Zr5CuBi3 (P63/mcm): theory against experiment

Volume: calculated: r2SCAN+rVV10 21.65 Å³/atom; GGA-PBEsol 21.25 Å³/atom; r²SCAN 21.9 Å³/atom | measured: 22.81 Å³/atom (293 K, diffraction)